{"compound": "Pb2Zn2S3Te", "space_group": "Amm2, no. 38", "method": "SG4", "volume [Å³/atom]": 26.8}
{"compound": "CoAg4Cu5", "space_group": "P3m1, no. 156", "method": "r²SCAN", "volume [Å³/atom]": 14.0}
{"compound": "MnAl2Ge", "space_group": "Cmcm, no. 63", "system": "without spin polarization", "method": "r²SCAN", "volume [Å³/atom]": 14.4}
{"compound": "Mo4InAlC2", "space_group": "P-6m2, no. 187", "method": "SOGGA", "volume [Å³/atom]": 13.6}
{"compound": "MnCu5P", "space_group": "P4/mmm, no. 123", "method": "DFT-LDA", "volume [Å³/atom]": 12.2}
{"compound": "KAlSe2", "space_group": "I-42d, no. 122", "system": "P = 4 GPa", "method": "WC", "volume [Å³/atom]": 24.7}
{"compound": "Pd7In", "space_group": "I4/mmm, no. 139", "system": "uniaxial strain ε = -4.5% along [001]", "method": "r²SCAN", "volume [Å³/atom]": 15.4}
{"compound": "Hf3Ga2", "space_group": "P4/mbm, no. 127", "system": "(001) plane strained biaxially by +3%", "method": "r²SCAN+SOC", "volume [Å³/atom]": 19.2}
{"compound": "PdCu", "space_group": "R-3m", "method": "DFT-LDA", "volume [Å³/atom]": 12.7, "experimental value": "PdCu (Pm-3m): volume 13.34 Å³/atom (diffraction)"}
{"compound": "Mg5PrY2", "space_group": "I4/mmm, no. 139", "method": "SevenNet-0 (machine-learned potential)", "volume [Å³/atom]": 26.9}
{"compound": "GaN", "space_group": "Fmm2, no. 42", "method": "r²SCAN+rVV10", "remark": "doubtful: it relaxed to a cell whose proportions differ from the given one's by over 8%", "volume [Å³/atom]": 13.0, "experimental value": "GaN (P63mc): volume 11.52 Å³/atom (diffraction)"}
{"compound": "GePbC2", "space_group": "P3m1", "method": "PET-OMat-S (machine-learned potential)", "volume [Å³/atom]": 16.1}
{"compound": "ZnTe", "space_group": "P-3m1, no. 164", "method": "r²SCAN+D3(BJ)", "volume [Å³/atom]": 28.1, "experimental value": "ZnTe (F-43m): volume 28.22 Å³/atom (diffraction)"}
{"compound": "TaNbO5", "space_group": "Pmc2_1, no. 26", "method": "PET-OMat-S (machine-learned potential)", "volume [Å³/atom]": 18.2}
{"compound": "Hf6PtAl2", "space_group": "P-62m, no. 189", "system": "uniaxial strain ε = -0.8% along [1-100]", "method": "r²SCAN", "volume [Å³/atom]": 20.0}
{"compound": "LuHBrI", "space_group": "P-3m1, no. 164", "system": "ordered P-3m1 structure with 15% unlike-atom pairs", "method": "rev-vdW-DF2", "volume [Å³/atom]": 23.0}